MnCoFe2 in P4/mmm, -0.75% uniaxial strain along [001] / PBEsol / net magnetization 1.9 μB per atom
Ta2In in I4/mmm / PBEsol / atomic volume 19 Å³/atom
Sc2AsSbO8 in Cmmm / r²SCAN / CBM effective mass 0.36 m_e
CaGa₂S₄ in I4/m / PBEsol / lowest q = 0 optical phonon frequency ν_opt (minus sign if imaginary) -83.15 1/cm
Sc4Ag2AuAl in R-3m / LDA / D(E) averaged from about 0.2 eV below to about 0.2 eV above EF 0.847 states/eV per atom
C10H6Br6N2O2 in P-1 / G0W0+BSE / index of refraction at 589 nm (excitons included) 1.976
U₃RuRh₂Sn₃ in P6̄, +1.5% isotropic strain within the (0001) plane / BEEF-vdW / net magnetization 0.7 μB per atom
Ta₂Nb₃Au in Cmmm / vdW-DF-C09 / E_form 0.0 eV atom⁻¹
Ir₄Pt₅ in I4/mmm / LDA / calculated VBM–CBM gap 0.0 eV
Fe₅Co₂Pt in I4̄m2 / MACE-MPA-0 (machine-learned potential) (remark: doubtful: the cells may differ in a second way, such as a distortion that only some of them made, so their differences needn't come from the stated change) / E_form 0.0 eV atom⁻¹
CsKSnF₆ in P312 / PBEsol+D3(BJ) (remark: doubtful: it relaxed to a cell whose proportions differ from the given one's by over 8%) / atomic volume 20 Å³/atom
TiFe₂Al in P4/mmm / HSE06 (remark: doubtful) / net magnetization 0.7 μB per atom; vs experimental value: TiFe2Al (phase not stated): saturation moment per atom = 0.0275 μB (4.2 K)
AgHgPS₂O₂ in C2 / HSE06 / avg. NN distance at the Hg site (2 neighbors) 2.383 Å
In4NP2As in Pm, -3% biaxial strain in the (100) plane / PET-OMat-S (machine-learned potential) / atomic volume 23 Å³/atom
Cs4Au2AsP in Amm2, -0.8% uniaxial strain along [100] / r²SCAN / CBM effective mass 0.41 m_e
Ca₄NiSe₆ in R3̄c / PBEsol (remark: without LO-TO splitting) / maximum zone-center phonon frequency (no LO-TO splitting) 237 1/cm
alpha-SnSe in Pnma, +1.2% shear strain between [100] and [010] / rev-vdW-DF2 / calculated minimum vertical band gap 0.692 eV; vs experimental value: unstrained SnSe (orthorhombic layered Pmcn, Pnma): smallest direct gap = 1.05 eV (300 K, polarised white-light reflection/transmission)
BaRuN₃ in Pmc2₁ / r²SCAN / atomic volume 18 Å³/atom
Mn5Pt4Au in P4/mmm, spins alternating (110) planes / HSE06 / calculated VBM–CBM gap 0.0 eV
Zr2CrAg in P4/mmm / r²SCAN / bulk modulus B0 118 GPa
Fe₂Co₅ in Immm / MACE-MPA-0 (machine-learned potential) / bulk modulus B0 153 GPa
Sr₂CaMgCl₈ in Cmmm / MACE-MPA-0 (machine-learned potential) / Hill shear modulus 11.47 GPa / Young's modulus (Voigt–Reuss–Hill average) 30.51 GPa / Poisson's ratio νH in the Hill approximation 0.330 / polycrystalline longitudinal sound velocity 4.318 km/s / polycrystalline transverse sound velocity 2.177 km/s / ΘD (elastic) 234.1 K
corundum-type Mg4Ta2O9 in P-3c1, -2% biaxial strain in the (11-20) plane / PBEsol / E_strain 8.439 meV/atom / mean in-plane stress σ∥ (positive = tensile) -6.203 GPa
MnSe in P3̄m1 / HSE06 (remark: not the ground state) / net magnetization 2.3 μB per atom
Zr5Ti3Co2Ag6 in I4mm / PBEsol / atomic volume 17 Å³/atom
AuSnBi in R-3m / r²SCAN+D3(BJ) / calculated VBM–CBM gap 0.0 eV
La₄RhZn₃ in Pmm2 / HSEsol / atomic volume 26 Å³/atom
W₂Ru₃Ni in Cm / MACE-MPA-0 (machine-learned potential) / Hill shear modulus 81.83 GPa / Young's modulus (Voigt–Reuss–Hill average) 221.7 GPa / Poisson's ratio νH in the Hill approximation 0.354 / polycrystalline longitudinal sound velocity 5.063 km/s / polycrystalline transverse sound velocity 2.404 km/s / ΘD (elastic) 332.0 K
K₂SrCd₂Te₄ in C2/m, -2.4% isotropic strain within the (010) plane / HSE06 / calculated minimum vertical band gap 1.964 eV / E_strain 5.399 meV/atom / mean in-plane stress σ∥ (positive = tensile) -0.946 GPa
InGaS₃ in Cmc2₁ / r²SCAN+D3(BJ) / CBM effective mass 0.24 m_e
FeNiAs in P6̄2m / SevenNet-0 (machine-learned potential) / bulk modulus B0 113 GPa
PtRu in R3̄m / rSCAN / calculated VBM–CBM gap 0.0 eV